Simulation summary

r2SCAN+D3(BJ)-ATM gives C18Br6 (Fdd2, no. 43) a volume of 20 Å³ per atom. When C18Br6 (Fdd2) is measured, the volume is 19.28 Å³/atom (150 K, diffraction).
DFT (PBEsol) gives Co3Al2 intermetallic (P4/mmm, no. 123) (+0.5% biaxial strain in the (001) plane) a lattice constant a of 2.814 Å, a lattice constant c of 14.09 Å, a density of 6.870 g/cm³, a mean distance to the nearest neighbour of 2.433 Å, a shortest distance from Al to its first shell of neighbours of 2.441 Å and a longest distance from Al to its first shell of neighbours of 2.449 Å.